{"compound": "delta-AuSn", "system": "[0001]–[11-20] shear strain: +3%", "method": "optB86b-vdW", "theoretical E_gap [eV]": 0.00, "experimental value": "unstrained AuSn (B8_1, P63/mmc): band gap 0 eV (a metal, no gap)"}
{"compound": "SnOS", "space_group": "P213", "system": "+1% uniaxial strain along [110]", "method": "LDA", "theoretical E_gap [eV]": 0.17}
{"compound": "MgZnH3F", "space_group": "Amm2", "method": "PBEsol", "theoretical E_gap [eV]": 1.35}
{"compound": "InGa5P3As3", "space_group": "Cm", "system": "-2.25% biaxial strain parallel to (001), zero out-of-plane strain", "method": "GW (G0W0 from PBE)", "theoretical E_gap [eV]": 1.54}
{"compound": "24R-SiC", "method": "HSE06", "theoretical E_gap [eV]": 2.63, "experimental value": "band gap 2.73 eV (24R, indirect, exciton energy gap (exciton binding energy not added), low temperature, optical absorption and luminescence)"}
{"compound": "TiSnS4", "system": "sheet, +2% biaxial strain in its plane", "method": "PBE", "theoretical E_gap [eV]": 0.24}
{"compound": "AgBiCl4", "system": "sheet, uniaxially strained by +2% along a shortest lattice vector", "method": "LDA", "theoretical E_gap [eV]": 1.45}
{"compound": "Ga2AlP3", "space_group": "C222_1", "method": "optB88-vdW", "theoretical E_gap [eV]": 1.70}
{"compound": "tetragonal GeO2", "system": "-1% biaxial strain parallel to (001)", "method": "PBEsol", "theoretical E_gap [eV]": 1.66, "experimental value": "unstrained GeO2 (rutile, P42/mnm): band gap 4.68 eV"}
{"compound": "ScInAlN3", "space_group": "I4mm", "method": "mBJ", "theoretical E_gap [eV]": 1.65}
{"compound": "YAl4BN6", "space_group": "P3m1", "method": "LDA", "theoretical E_gap [eV]": 2.03}
{"compound": "Al4Se3S", "space_group": "P3m1", "method": "B3LYP", "theoretical E_gap [eV]": 2.57}
{"compound": "Bi2InSbTe6", "system": "sheet, +2% biaxial strain in its plane", "method": "PBEsol", "theoretical E_gap [eV]": 0.59}
{"compound": "CdZn2O3", "space_group": "Imm2", "method": "HSE06@PBE", "theoretical E_gap [eV]": 1.74}
{"compound": "CSn3O8", "space_group": "R3m", "system": "constrained to the CTi3O8 lattice", "method": "HSEsol", "theoretical E_gap [eV]": 2.37}
{"compound": "TiSiO4", "space_group": "F-43m", "system": "under an applied pressure of 6 GPa", "method": "HSE06", "theoretical E_gap [eV]": 6.22}
{"compound": "marcasite-type RuTe2", "space_group": "Pnnm", "method": "HSE06@PBE", "theoretical E_gap [eV]": 0.93, "experimental value": "RuTe2 (Pa-3): band gap 0.39 eV (single crystal, optical absorption)"}
{"compound": "InAlAsBi", "space_group": "R3m", "method": "B3LYP", "theoretical E_gap [eV]": 0.36}
{"compound": "La4Y2O9", "space_group": "C2/m", "system": "-2.25% biaxial strain parallel to (001)", "method": "r2SCAN", "theoretical E_gap [eV]": 4.11}
{"compound": "SiCO4", "space_group": "P2", "system": "+1.5% biaxial strain parallel to (001)", "method": "PBE", "theoretical E_gap [eV]": 6.41}
{"compound": "Mo3ReS8", "space_group": "Pmm2", "system": "+0.5% axial strain in the [001] direction", "method": "GFN1-xTB (tight binding)", "remark": "doubtful: it relaxed to a cell whose proportions differ from the given one's by over 8%", "theoretical E_gap [eV]": 0.00}
{"compound": "InBPSb", "space_group": "R3m", "method": "r2SCAN0", "theoretical E_gap [eV]": 1.76}
{"compound": "NaLiO", "space_group": "I4/mmm", "method": "PBE0@PBE", "theoretical E_gap [eV]": 3.69}
{"compound": "GeH2", "space_group": "P43212", "system": "+1.12% shear strain between [100] and [001]", "method": "HSE06@PBE", "theoretical E_gap [eV]": 1.57}
{"compound": "KNaNb2O6", "space_group": "R3m", "system": "+3.6% shear strain between [0001] and [1-100]", "method": "HSE03", "theoretical E_gap [eV]": 3.31}
{"compound": "PbBr2", "space_group": "Cmce", "system": "+1% biaxial strain parallel to (001)", "method": "HSE06", "theoretical E_gap [eV]": 3.37, "experimental value": "unstrained PbBr2 (Pnma): band gap 4.1 eV (8 K, two-photon excitation spectroscopy)"}
{"compound": "SnGeO4", "space_group": "Cmmm", "system": "+1.6% axial strain in the [100] direction", "method": "GW (G0W0 from PBE)", "theoretical E_gap [eV]": 1.96}
{"compound": "ThOs2Si2", "space_group": "I4/mmm", "method": "PBEsol", "theoretical E_gap [eV]": 0.00}
{"compound": "orthorhombic ZnSiN2", "system": "-0.75% axial strain in the [100] direction", "method": "HSE06@PBE", "theoretical E_gap [eV]": 4.98}
{"compound": "Y2O3", "space_group": "R-3m", "method": "PBE", "theoretical E_gap [eV]": 1.90, "experimental value": "Y2O3 (Ia-3): band gap 5.6 eV (approximate)"}
{"compound": "β-Ti3Au", "space_group": "Pm-3n", "system": "+0.8% biaxial strain parallel to (001)", "method": "LDA", "theoretical E_gap [eV]": 0.00, "experimental value": "unstrained Ti3Au (A15, Pm-3n): band gap 0 eV (a metal, no gap)"}
{"compound": "Cs2MnF6", "space_group": "Fm-3m", "method": "HSE06", "theoretical E_gap [eV]": 5.34}